{"compound": "In5PAs2Sb2", "space_group": "C2/m", "system": "[001]–[010] shear strain: +2.25%", "method": "DFT (PBEsol)", "lowest optical-branch frequency at the BZ center (negative for an imaginary mode) [cm^-1]": 40.29}
{"compound": "InAuAg2", "space_group": "P4/mmm", "system": "at the lattice parameters of Pd2AuIn", "method": "HISS", "remark": "without LO-TO splitting", "highest phonon wavenumber at q = 0 (without LO–TO splitting) [cm^-1]": 196}
{"compound": "AuLa2LiO2Se2", "space_group": "P-4m2", "system": "(001) plane strained biaxially by +2.4%", "method": "revPBE0", "theoretical bandgap energy [eV]": 2.83}
{"compound": "In5N4P", "space_group": "R3m", "system": "pressurized to 10 GPa", "method": "DFT-LDA", "electronic density of states near the Fermi level (within about 0.2 eV) [states/eV per atom]": 0.062}
{"compound": "CuPdMg4", "space_group": "I422", "method": "r2SCAN meta-GGA", "average volume per atom [Å^3/atom]": 18.3}
{"compound": "MoV2TaC4", "space_group": "Pmm2", "method": "HSE06 hybrid DFT", "electronic density of states near the Fermi level (within about 0.2 eV) [states/eV per atom]": 0.348}
{"compound": "TaW2Cr", "space_group": "Imm2", "method": "DFT (PBEsol)", "isotropic aggregate V_S [km s⁻¹]": 2.702, "θ_D from the mean sound velocity [K]": 364.2}
{"compound": "GaV2C MAX phase", "method": "DFT (PBEsol)", "e-ph resistivity at 300 K (I ∥ ab) [μΩ-cm]": 14.95, "c-axis ρ_e-ph at 300 K [μΩ-cm]": 32.36, "λ": 0.270, "electronic MFP λ_e (T = 300 K) [nm]": 6.784}
{"compound": "BaMg3Te4", "space_group": "P4/mmm", "method": "DFT (PBEsol)", "remark": "without LO-TO splitting", "highest phonon wavenumber at q = 0 (without LO–TO splitting) [cm^-1]": 294}
{"compound": "Sr4AsSe2I", "space_group": "P2/m", "method": "TASK", "direction-averaged hole mass m_h (harmonic mean) [m0]": 0.659}
{"compound": "YAuP2", "space_group": "I-4m2", "method": "DFT (PBEsol)", "formation enthalpy [eV per atom]": -0.79}
{"compound": "CuNi3Fe2", "space_group": "P4/mmm", "method": "DFT (PBEsol)", "isotropic aggregate V_S [km s⁻¹]": 3.198, "θ_D from the mean sound velocity [K]": 481.7}
{"compound": "Cu2SrSiS3Se", "space_group": "P1", "system": "(001) plane strained biaxially by +1.6%", "method": "HSE06 hybrid DFT", "theoretical bandgap energy [eV]": 2.65}
{"compound": "YMn2SiP", "space_group": "I4mm", "method": "HSE06 hybrid DFT", "electronic density of states near the Fermi level (within about 0.2 eV) [states/eV per atom]": 0.365, "spin polarisation of the electronic states near the Fermi level [%]": -52.38, "largest atomic spin magnetic moment [μ_B]": 3.799}
{"compound": "Li2CsAsBr6", "space_group": "R-3", "method": "r2SCAN meta-GGA", "remark": "without LO-TO splitting", "highest phonon wavenumber at q = 0 (without LO–TO splitting) [cm^-1]": 284}
{"compound": "rock-salt TaC", "system": "+1.5% uniaxial deformation along [110]", "method": "DFT-LDA", "average volume per atom [Å^3/atom]": 10.9, "measured": "unstrained TaC (Fm-3m): volume = 11.04 Å³/atom (diffraction)"}
{"compound": "BaMgPd2Zn2", "space_group": "P-3m1", "system": "+1% biaxial strain in the (11-20) plane", "method": "r2SCAN meta-GGA", "theoretical bandgap energy [eV]": 0.00}
{"compound": "GePb10C", "space_group": "P3m1", "method": "r2SCAN+SOC", "average volume per atom [Å^3/atom]": 36.3}
{"compound": "Ir2WV", "space_group": "Cmmm", "method": "r2SCAN meta-GGA", "formation enthalpy [eV per atom]": -0.41}
{"compound": "NbRbS2", "space_group": "P-6m2", "method": "DFT (PBEsol)", "remark": "without LO-TO splitting", "highest phonon wavenumber at q = 0 (without LO–TO splitting) [cm^-1]": 407}
{"compound": "VO", "space_group": "P4/nmm", "system": "+0.75% shear strain between [100] and [001]", "method": "r2SCAN meta-GGA", "lowest optical-branch frequency at the BZ center (negative for an imaginary mode) [cm^-1]": 117.6}
{"compound": "beta-V2N", "method": "SCAN+rVV10", "average volume per atom [Å^3/atom]": 10.3}
{"compound": "AgCuCa10", "space_group": "I4/mmm", "system": "(110) plane strained biaxially by -1.2%", "method": "PET-OMat-S (machine-learned potential)", "strain energy per atom [meV/atom]": 1.393, "mean biaxial stress (tension positive) [GPa]": -0.520}
{"compound": "Tl2VF4", "space_group": "I4/mmm", "method": "HSE06 hybrid DFT", "net magnetization [μ_B/atom]": 0.43}